Computed values

| Compound | Space group | Theory | net magnetization [μB per atom] | measured |
|---|---|---|---|---|
| D03 Fe3Si | - | r2SCAN meta-GGA | 1.65 | saturation moment per atom = 1.2 μB (saturation magnetization) |
| Sc3Cu4 | I4/mmm, no. 139 | BLYP | 0.11 | - |
| Cu2InMnSe4 | I-42m, no. 121 | r2SCAN meta-GGA | 0.50 | - |
| La2FeIr4Sn3 | P-4m2, no. 115 | HSE06 hybrid DFT | 0.31 | - |